Compound; Symmetry; System; Method; Remark; Result; measured
Ag2 Cd1 I4; I-42m; -; B3LYP+SOC; -; theoretical band gap 2.9 eV; -
Br1 F2 Rb1; P6₃/mmc; +2% equibiaxial strain in (0001), other strain components zero; HSE06; -; "theoretical smallest direct gap 4.653 eV; energy relative to the unstrained cell 1.929 meV/atom; mean in-plane stress, positive in tension 0.524 GPa"; -
ordered Cs₀.₅Rb₀.₅Cd₀.₅Zn₀.₅F₃; F-43m; -; HSE06+BSE; -; "binding energy of the lowest direct exciton 0.880 eV; refractive index at 589 nm with excitons 1.628"; -
ScIr2Ga; Fm-3m; -1% biaxial strain in the (110) plane; r²SCAN; -; "density 13.99 g/cm³; mean distance to the nearest neighbour 2.662 Å; shortest distance from Ir to its first shell of neighbours 2.661 Å; longest distance from Ir to its first shell of neighbours 2.698 Å; strain normal to the (110) plane 0.781 %"; -
ordered Zn₀.₂₅Hg₀.₇₅Se₀.₂₅Te₀.₇₅; R3m; -; r²SCAN; -; formation energy -0.3 eV/atom; -
Be1 Cd1 Se4 Zn2; Pmm2; -; PBEsol; -; "lowest optical phonon at the zone centre (negative if imaginary) 45.18 cm⁻¹; mean electronic relative permittivity 7.204; mean lattice thermal conductivity at 300 K 7.697 W/(m K); mean lattice thermal conductivity at 300 K with a single isotope of each element 7.978 W/(m K); long-wavelength refractive index (mean over directions) 2.684"; -
Ru1 V3; Pm-3n; in the unit cell of V₃Co; LDA; -; theoretical band gap 0.0 eV; -
B2 RuAl; -; under biaxial strain of -0.5% in the (110) plane; PET-MAD-S 1.6 (machine-learned potential); -; "energy relative to the unstrained cell 0.812 meV/atom; mean in-plane stress, positive in tension -1.999 GPa"; -
ordered YSc₀.₅In₀.₅N₂; P4/mmm; under biaxial strain of -0.5% in the (001) plane; BEEF-vdW; -; "energy relative to the unstrained cell 0.762 meV/atom; mean in-plane stress, positive in tension -1.669 GPa"; -
Mg2 O1 S1; Cmmm; under +3.6% shear between [010] and [100]; WC; -; theoretical smallest direct gap 2.005 eV; -
C4 Si3 Ta1; R3m; -; mBEEF; -; density of states within about 0.2 eV of the Fermi level 0.318 states/eV per atom; -
Ca1 Cu2 Si1; P6₃/mmc; -; r²SCAN; -; "resistivity from phonons at 300 K (in the basal plane) 9.179 μΩ cm; resistivity from phonons at 300 K (along c) 38.51 μΩ cm; electron-phonon coupling constant λ 0.365; electrons' mean free path at 300 K 11.66 nm"; -
SrLaAl2Si2; P-3m1; -; LAK; -; formation energy -0.5 eV/atom; -
Al8 Co1 Zr2; P4/mmm; -; HSE06; doubtful: it includes the strain energy of another functional's geometry; formation energy -0.5 eV/atom; -
BaIrF6; R-3m; -1.5% biaxial strain in the (11-20) plane; r²SCAN; doubtful: the cells may be in different spin or electronic states, so their differences needn't come from the stated change; lowest optical phonon at the zone centre (negative if imaginary) -54.29 cm⁻¹; -
Bi2 Te3; P2₁/m; -; PBEsol; without LO-TO splitting; highest zone-center phonon frequency 137 cm-1; Bi2 Te3 (R-3m): highest zone-centre phonon 132.1 cm⁻¹ (Raman)